DFT results

LiMgVF₇ in No. 5 (element: Li) was studied in r²SCAN+U, where its mean binding energy of lithium in the compound equals 5.29 eV/atom, its average voltage for full Li extraction equals 5.29 V, its (V_filled − V_empty)/V_empty for Li insertion equals -3.0 %, its energy above competing phases after complete Li removal equals 66 meV/atom and its average voltage for complete lithium deintercalation equals 5.29 V. Within r²SCANh, AlWO₄ in No. 12 is found to have a computed energy gap of 1.58 eV. Within r²SCAN, Rb₄Na₁₅LiO₁₀ in No. 5 is found to have an average volume per atom of 15.1 A^3/atom. Within r²SCAN, Zr₄Al₁₁ in No. 139 is found to have a formation energy from the elements of -0.47 eV/atom. Within r²SCAN, PbCuF4 in I4/mcm is found to have an average volume per atom of 14.7 A^3/atom. Nb₄SiTe₄ in No. 55 was studied in r²SCAN+rVV10, where its average volume per atom equals 26.3 A^3/atom. Cs2TlAsCl6 in Fm-3m was studied in r²SCAN+rVV10, where its average volume per atom equals 32.1 A^3/atom. YMgTl in No. 189 was studied in PBE, where its average volume per atom equals 25.8 A^3/atom. Experimentally, it has a volume of 24.92 Å³/atom (diffraction). indium antimonate (InSbO₄) in No. 13 was studied in PBE, where its average volume per atom equals 12.6 A^3/atom. Within a fit to the RPA's screening (on r²SCAN's bands), SrCaHf₂O₆ in No. 146 is found to have a range-separation parameter of the model dielectric function of 1.44 Å⁻¹. TlOF in Cmcm was studied in r²SCAN+rVV10, where its computed energy gap equals 0.59 eV. Within r²SCAN fit to orders, mean field, CoGeS3 in P42/mcm (transition: Néel) is found to have a mean-field Néel temperature T_N from energy mapping of 498 K. Y₂ScB₄N in No. 194 was studied in r²SCAN, where its average volume per atom equals 11.9 A^3/atom. sodium trifluorostannate (NaSnF₃) in No. 148 was studied in rev-vdW-DF2, where its formation energy from the elements equals -2.55 eV/atom. Within r²SCAN+rVV10, Eu₃PI₃ in No. 167 is found to have a formation energy from the elements of -1.70 eV/atom. Within PBE, Ni2Be2As in P-3m1 is found to have an average volume per atom of 11.7 A^3/atom. Within HSE06, Cs₂NaGaF₆ in No. 225 is found to have a computed direct band gap of 8.41 eV, a crystal density of 4.67 g/cc and an energy relative to competing phases of 10 meV/atom. Within r²SCAN, EuIr₂Ge₂ in No. 139 is found to have an elastic shear modulus of 80 GPa and an elastic modulus (E) of 198 GPa. Within r²SCAN, Na₂Fe₅O₈ in No. 1 is found to have a net spin moment of 0.27 μB per atom. Lu₂Ti₂O₅Se₂ in No. 156 was studied in HSE06, where its computed energy gap equals 0.00 eV. LaYCo₁₀ in No. 191 was studied in r²SCAN, where its maximum magnetic moment on an individual atom equals 1.88 μB, its magnetization equals 1.08 T and its unsigned degree of spin polarisation at E_F equals 64 %. MgHfF₆ in No. 123 was studied in PBE0, where its computed energy gap equals 8.19 eV. Within r²SCAN, Cs₃LuSb₂ in No. 72 is found to have a formation energy from the elements of -0.80 eV/atom. Within r²SCAN, TiFeH₄ in No. 63 is found to have a crystal density of 4.60 g/cc, a crystal binding energy relative to isolated atoms of 3.23 eV/atom and a density of states at the Fermi level of 0.16 per eV per atom.